Computed values

With LDA (VWN), we obtain for cubic ordered Mg0.75Zn0.25O (Pm-3m) (-2% biaxial strain in the (001) plane) a calculated smallest direct gap of 3.532 eV.
With DFT-LDA, we obtain for CaF2 (Fm-3m) a calculated smallest direct gap of 7.632 eV. In experiments on it, the smallest direct gap is 11.7 eV (fluorite, single crystal, Γ15-Γ1 interband transition, above exciton peak, reflection spectra).
With HSE06 hybrid DFT, we obtain for cubic BN (F-43m) (at 12 GPa) a calculated smallest direct gap of 10.69 eV. Experimentally, BN (hexagonal (h-BN), P63/mmc) has a smallest direct gap of 6.45 eV (film, doped, 300 K, photocurrent excitation spectroscopy).
Calculations on rock-salt BaS (Fm-3m) (at 6 GPa) with GW (G0W0 from PBEsol) yield a calculated smallest direct gap of 3.133 eV. Experimentally, BaS (NaCl structure, Fm-3m) at ambient pressure has a smallest direct gap of 3.94 eV (2 K, at X).
With GGA-PBE, we obtain for hexagonal LaI3 (P63/m) a calculated smallest direct gap of 2.277 eV.
With HSE06@PBE, we obtain for zinc-blende AlAs (F-43m) (-2% uniaxial strain along [111]) a calculated smallest direct gap of 2.702 eV. Experimentally, unstrained AlAs (zincblende, F-43m) has a smallest direct gap of 2.95 eV (300 K).
With HSE06@PBE, we obtain for cubic perovskite CdCsBr3 a calculated smallest direct gap of 2.317 eV. Experiment gives CdCsBr3 (P63/mmc) an optical gap of 4.1 eV (experimental value quoted from earlier work).
Calculations on CuAu-ordered Ga0.5Al0.5N (P-4m2) (-1% biaxial strain in the (001) plane) with HSE06@PBE yield a calculated smallest direct gap of 4.221 eV.
Calculations on rock-salt NaF (Fm-3m) (-1% uniaxial strain along [110]) with PBE0@PBE yield a calculated smallest direct gap of 9.279 eV. In the lab, unstrained NaF (Fm-3m) shows a band gap of 11.5 eV.
With r2SCAN+SOC, we obtain for antifluorite Li2Se (Fm-3m) (at 2 GPa) a calculated smallest direct gap of 4.205 eV.
With GW (G0W0 from PBE), we obtain for trigonal Cd2CaP2 (P-3m1) (+2.4% biaxial strain in the (0001) plane) a calculated smallest direct gap of 1.163 eV. Experimentally, unstrained Cd2CaP2 (P-3m1) has a band gap of 1.58 eV (powder, photoluminescence).
With revPBE, we obtain for C (Fd-3m) (+2% biaxial strain in the (001) plane, other dimensions held) a calculated smallest direct gap of 5.169 eV. In the lab, unstrained C (diamond, Fd-3m) shows a smallest direct gap of 7.4 eV (298 K).
Calculations on BeSO4 (I-4) (+2% biaxial strain in the (001) plane) with GGA-PBE yield a calculated smallest direct gap of 7.155 eV.
With DFT-LDA, we obtain for cubic Cu2O (Pn-3m) (+0.5% biaxial strain in the (001) plane) a calculated smallest direct gap of 0.558 eV. In the lab, unstrained Cu2O (Pn-3m) shows a band gap of 2.17 eV.
Calculations on zinc-blende CdTe (F-43m) (+3% uniaxial strain along [001], other dimensions held) with PBEsol+D3(BJ) yield a calculated smallest direct gap of 0.547 eV. In the lab, unstrained CdTe (F-43m) shows a band gap of 1.56 eV (0 K).
Calculations on MoSi2-type Al2Os (+1% biaxial strain in the (110) plane) with GW (G0W0 from PBEsol) yield a calculated smallest direct gap of 1.833 eV.
With HSE06 hybrid DFT, we obtain for tetragonal TiPbO3 (-1% biaxial strain in the (001) plane) a calculated smallest direct gap of 3.958 eV.
With HSE06@PBE, we obtain for rock-salt NaCl (Fm-3m) a calculated smallest direct gap of 6.497 eV. Experimentally, it has a band gap of 8.5 eV (NaCl structure, approximate value).
Calculations on ScAlN2 (P3m1) with GW (G0W0 from PBE) yield a calculated smallest direct gap of 4.537 eV.
Calculations on rhombohedral ordered Mg0.5Cd0.5Se (R3m) (on the lattice of MgZnSe2) with GGA-PBE yield a calculated smallest direct gap of 1.532 eV.
Calculations on α-AlH3 with GW (G0W0 from PBE) yield a calculated smallest direct gap of 4.785 eV. Experimentally, it has an optical gap of 3.72 eV (powder, UV-vis diffuse reflectance absorption edge).
With LDA (VWN), we obtain for 2H-SnS2 (P-3m1) (at 0.5 GPa) a calculated smallest direct gap of 1.394 eV. Measurements on SnS2 (P-3m1) at ambient pressure find a smallest direct gap of 2.88 eV (optical measurement).
With GW (G0W0 from PBEsol), we obtain for alpha-quartz BeF2 (P3121) a calculated smallest direct gap of 13.32 eV.
Calculations on wurtzite ZnS (P63mc) with GW (G0W0 from PBE) yield a calculated smallest direct gap of 3.450 eV. Measurements on it find a band gap of 3.91 eV (2H, 2 K, gap at Gamma).
Calculations on cubic NiHfGe (F-43m) with GW (G0W0 from PBEsol) yield a calculated smallest direct gap of 1.896 eV.
Calculations on antifluorite Na2Se (Fm-3m) (+1.5% uniaxial strain along [001]) with GW (G0W0 from PBE) yield a calculated smallest direct gap of 3.600 eV.
With HSE06 hybrid DFT, we obtain for wurtzite SiC a calculated smallest direct gap of 5.083 eV. In the lab, SiC (3C, F-43m) shows a smallest direct gap of 6.0 eV (298 K).
Calculations on cubic Mg2Si (Fm-3m) (+1% biaxial strain in the (110) plane) with HSE06 hybrid DFT yield a calculated smallest direct gap of 2.411 eV. When unstrained Mg2Si (fluorite, Fm-3m) is measured, the smallest direct gap is 2.1 eV (Γ15 to Γ1 transition, from optical spectra).
With GW (G0W0 from PBE), we obtain for galena (PbS) (Fm-3m) a calculated smallest direct gap of 0.708 eV. Experiment gives PbS (Fm-3m) a smallest direct gap of 0.41 eV (rocksalt, 300 K, direct).
Calculations on chalcopyrite NaPN2 (I-42d) with GW (G0W0 from PBE) yield a calculated smallest direct gap of 6.671 eV.
With GGA-PBE, we obtain for rhombohedral AlInO3 (R3m) (+1.2% biaxial strain in the (0001) plane) a calculated smallest direct gap of 2.137 eV.
With GGA-PBEsol, we obtain for tetragonal LaOCl (P4/nmm) (at 4.5 GPa) a calculated smallest direct gap of 3.800 eV.